Calculated properties

GaTaCl8 (space group P2) / PBE+D3(BJ) (remark: doubtful) / directionally averaged hole effective mass (harmonic mean): 4.006 mₑ
InBAl2P4 (space group Pm) / LDA / ΔH_f: -0.3 eV/atom
AlInGa2S6 (space group R3), uniaxially strained by +1.5% along [11-20] / SevenNet-l3i5+D3(BJ) (machine-learned potential) / ΔE vs. the undeformed cell: 1.114 meV/atom / uniaxial stress (tension positive): 1.266 GPa
Ag2CeAs2 (space group P-3m1), biaxially strained by -1.5% in the (10-10) plane, cell otherwise fixed / LDA / calculated minimum vertical band gap: 0.469 eV
α-cristobalite SiO2, under 1.5 GPa pressure / Vashishta (force field) / volume: 13 Å³ per atom; vs observed: SiO2 (P41212) at ambient pressure: volume 14.27 Å³/atom (296 K, diffraction)
Cr2SiO4 (space group Fddd), uniaxially strained by +3% along [001] / PBE / largest on-site spin moment: 2.776 μB / ΔE vs. the undeformed cell: 7.728 meV/atom / uniaxial stress (tension positive): 7.601 GPa
rutile GeO2 (space group P42/mnm) / PET-OMAD-S (machine-learned potential) / elastic stiffness constant C44: 145.6 GPa / Poisson's ratio (Voigt–Reuss–Hill average): 0.262 / longitudinal acoustic velocity (polycrystalline average): 8.061 km s⁻¹ / polycrystalline transverse sound velocity: 4.577 km s⁻¹ / Debye temperature from elastic constants: 717.4 K; vs observed: C44 161.5 GPa (single crystal, ultrasonics), Poisson's ratio 0.26 (tetragonal), longitudinal speed of sound 8.56 km/s (rutile, 298 K), transverse speed of sound 4.85 km/s (rutile, polycrystal), Debye temperature 870 K (tetragonal)
α-AgF2 (space group Pbca), biaxial ε_∥ = +1%, (001) plane / r2SCAN+D3(BJ) / DOS within ~0.4 eV of E_F: 0.486 states/eV per atom / ΔE vs. the undeformed cell: 0.797 meV/atom / average in-plane stress (tensile positive): 1.220 GPa